Computed values

compound	space group	case	expt.	method	volume [Å³ per atom]
tetragonal Cs2SnCl4Br2	I4/mmm	-	-	PBEsol+D3(BJ)-ATM	30
rhombohedral AlBN2	R3m	+1.6% strain applied along the [0001] axis	-	LDA	8
Na2TeBr3Cl3	Cm	-	-	HSE12	32
tetragonal SnGe4C	I-4m2	under 2 GPa	-	WC	20
tetragonal CuGa3Bi2Se2	P-4m2	-	-	r²SCAN	27
chalcopyrite CuBS2	-	+2.25% (100) biaxial strain	-	PET-OMAD-S (machine-learned potential)	14
rhombohedral Ba2AuO2Br	R-3m	-	-	PET-OMAD-S (machine-learned potential)	26
cubic ScNi5	F-43m	-	ScNi5 (P6/mmm): volume 12.34 Å³/atom (diffraction)	LDA	12